Calculated properties

compound & space group & case & method & remark & result & observed \\
\hline
LiCu2Ge & Fm-3m & - & r²SCAN & - & formation enthalpy -0.18 eV per atom & - \\
BaTe$_3$ & P-42$_1$m & - & SCAN & doubtful: this method may have relaxed the cell to another structure than the given one & harmonic mean of the directional hole effective masses 2.624 m0 & - \\
wurtzite ZnS & P63mc & - & PBEsol & - & volume per atom 19.2 Å^3/atom & volume 19.81 Å³/atom (diffraction) \\
LaRu2P2 & I4/mmm & - & PBEsol & - & ρ(300 K) 36.3 micro-ohm cm & resistivity 110 μΩ cm (in the basal plane, 300 K, as recorded in the Material Properties Open Database) \\
K$_2$NiF$_6$ & Fm-3m & - & PBEsol & - & calculated energy band gap 1.74 eV & - \\
rhombohedral Al$_4$C$_3$ & - & - & PBEsol & - & elastic stiffness c33 370.0 GPa; elastic stiffness c44 105.3 GPa; ν$_{VRH}$ 0.219; aggregate compressional wave velocity V$_P$ 10.33 km/s; transverse wave speed c$_T$ in a polycrystalline solid 6.196 km/s; elastic-constant Debye temperature T$_D$ 904.7 K & - \\
antifluorite Na$_2$Se & - & - & r²SCAN & - & calculated E$_g$ (direct) 2.643 eV & - \\
wurtzite InN & P6$_3$mc & - & HSE06 & - & calculated E$_g$ (direct) 0.728 eV & band gap 0.7 eV (photoluminescence) \\
TiVCN & P3m1 & - & PBEsol & - & calculated energy band gap 0.00 eV & - \\
Ba$_2$ZnN$_2$ & I4/mmm & - & PBEsol & - & calculated E$_g$ (direct) 0.442 eV & - \\
ZrCd$_2$Al & Fm-3m & - & PBEsol & - & lowest zone-centre optic mode frequency (negative when imaginary) 118.5 cm^-1 & - \\
HfNi$_2$Si$_2$ & Fmmm & - & PBEsol & - & K$_0$ 192 GPa & - \\
antiperovskite Sc$_3$SnC & - & - & PET-OMAD-S (machine-learned potential) & - & ν$_{VRH}$ 0.183; aggregate compressional wave velocity V$_P$ 6.600 km/s; transverse wave speed c$_T$ in a polycrystalline solid 4.111 km/s; elastic-constant Debye temperature T$_D$ 514.9 K & - \\
NaSrSb & P-62m & - & rev-vdW-DF2 & - & average electron effective mass 0.14 m0 & - \\
α-Ti & P6$_3$/mmc & at 12 GPa & PBE & - & DOS within ~0.2 eV of E$_F$ 0.966 states/eV per atom; free-carrier plasma energy averaged over all directions 4.242 eV; free-carrier plasma energy in the ab plane 4.179 eV; c-axis Drude plasma frequency 4.365 eV; ρ$_{0λ}$ averaged over transport directions 10.70 10⁻¹⁶ Ω m²; ρ$_{0λ}$ within the basal plane 11.87 10⁻¹⁶ Ω m² & Ti (P63/mmc) at ambient pressure: plasma energy 2.52 eV (Drude fit by eye to infrared optical constants) \\
MgTiSe3 & R-3 & - & PET-OMAD-S (machine-learned potential) & - & elastic stiffness c44 27.39 GPa; ν$_{VRH}$ 0.318; aggregate compressional wave velocity V$_P$ 4.503 km/s; transverse wave speed c$_T$ in a polycrystalline solid 2.325 km/s; elastic-constant Debye temperature T$_D$ 278.1 K & - \\